Calculated properties

* tetragonal Eu2Ag2Pb [No. 136]: PBE+U magnetic moment 2.90 μB/atom
* monoclinic MnNiP2S6 [No. 5], +2.4% (001) biaxial strain, out-of-plane dimension fixed: rev-vdW-DF2 magnetic moment 0.30 μB/atom
* orthorhombic Fe2PtPdNi4 [No. 47]: PBEsol magnetic moment 1.15 μB/atom
* Heusler Co2FeIn [No. 225]: PBEsol magnetic moment 1.28 μB/atom
* Ni3Ga [Pm-3m]: PBEsol magnetic moment 0.15 μB/atom [observed: Ni3Ga (Pm-3m): saturation moment per atom = 0.122 μB (doped with 1 at.% Fe; printed per Fe atom, magnetization)]
* hexagonal Fe6AgNi [No. 187]: revTPSS magnetic moment 1.93 μB/atom
* rhombohedral MoSn3S8 [No. 166], -3.6% (11-20) biaxial strain, out-of-plane dimension fixed: RPBE (remark: doubtful: the run may have ended in a false, metastable or unconverged electronic or spin state) magnetic moment 0.00 μB/atom
* FeNi [R-3m]: PBEsol magnetic moment 1.54 μB/atom [observed: Fe0.5Ni0.5 (alloy, Fm-3m): saturation moment per atom = 1.69 μB (experimental value quoted from Swartzendruber et al.)]
* VW2S5Se, sheet, on the lattice of NbW2S5Se: PBE magnetic moment 0.04 μB/atom
* hexagonal CuMnP [No. 189]: WC magnetic moment 0.53 μB/atom
* monoclinic Rb2CoP2O7 [No. 9]: r2SCAN magnetic moment 0.00 μB/atom
* hexagonal MnPtIn [No. 194]: LDA magnetic moment 1.27 μB/atom